Computed values

Formula & Symmetry & measured & Functional & Mean atomic volume [Å3/atom] \\
\hline
Ag1 Bi1 K2 & Cmcm & Ag1 Bi1 K2 (C2221): volume = 35.01 Å³/atom (diffraction) & PBE & 37 \\
Co1 Fe3 & P4/mmm & - & r2SCAN & 11 \\
Cu3 S3 Sc1 & C2/m & - & r2SCAN & 17 \\
Ag3 Cu2 Fe2 Y12 & Immm & - & r2SCAN & 26 \\
KMg2PCl2 & P-3m1 & - & r²SCAN+rVV10 & 26 \\
arsenic trioxide & Fdd2 & As2O3 (P21/c): volume = 16.34 Å³/atom (298 K, diffraction) & r²SCAN+D4 & 17 \\
MgAgAs-type ErNiSb & - & volume = 20.55 Å³/atom (diffraction) & r²SCAN+rVV10 & 20 \\
Fe1 S4 V2 & C2/m & - & r2SCAN & 17 \\
Cr1 Mn1 O3 & Cc & - & r2SCAN & 10 \\
Te1 Zr2 & P4/nmm & - & r²SCAN+D4 & 25 \\
Ca2 O7 Os2 & Fd$\bar{3}$m & Ca2 O7 Os2 (Imma): volume = 12.22 Å³/atom (diffraction) & r2SCAN & 12 \\
Fe3 Mn1 Pr4 Si4 & P$\bar{4}$m2 & - & r2SCAN & 20 \\
Lu2 O5 Zr1 & Cmcm & - & r2SCAN & 15 \\
Fe1 Ni1 Zr4 & I422 & - & PBE & 19 \\
AuOCl & R-3 & volume = 18.98 Å³/atom (diffraction) & r²SCAN+rVV10 & 19 \\
Cl3 Li1 Pb1 & Pnma & - & r²SCAN+rVV10 & 24 \\
Rb3V2Cl7 & Cmmm & - & r²SCAN+rVV10 & 27 \\
rubidium tetrachloromanganate(II) & I4/mmm & volume = 29.40 Å³/atom (diffraction) & r²SCAN+U+rVV10 & 29 \\
Mn1 Te2 Tl2 & Ibam & - & r²SCAN+rVV10 & 33 \\
CsCH3 & P63mc & - & r2SCAN & 17 \\
CdAs & P42/mnm & - & r2SCAN & 27 \\
YCr3Ti4O12 & Im-3 & - & r²SCAN+U & 11 \\
As2Se2S & Pmn21 & - & HSE06+D3 & 24 \\
In1 Mo1 O7 V1 & R$\bar{3}$ & - & r2SCAN & 19 \\